DFT results

[DFT-r2SCAN] SbSeI (Pnma): volume per atom = 33.9 Å³/atom [measured: volume 31.15 Å³/atom (diffraction)]
[DFT-r2SCAN] gurimite (Ba3V2O8): volume per atom = 16.1 Å³/atom [measured: volume 15.88 Å³/atom (diffraction)]
[HSE06+D3] galena (PbS) (No. 225): volume per atom = 25.3 Å³/atom [measured: volume 26.06 Å³/atom (250 K, diffraction)]
[HSEsol] scheelite-type CaMoO4: volume per atom = 12.6 Å³/atom [measured: volume 12.99 Å³/atom (298 K, diffraction)]